Computed values

* bismuthinite (Bi2S3) (space group Pnma): PBEsol electronic permittivity 15.3 [measured: electronic permittivity 10.9 (orthorhombic)]
* X2-Y2SiO5 (space group C2/c): RPBE electronic permittivity 3.44 [measured: electronic permittivity 3.12 (middle principal value, infrared generalized ellipsometry)]
* rock-salt cadmium(II) oxide: r2SCANh electronic permittivity 5.30 [measured: electronic permittivity 5.4]
* rock-salt strontium sulphide (space group Fm3̄m, cubic): PBE electronic permittivity 4.63 [measured: electronic permittivity 4.4 (rock-salt)]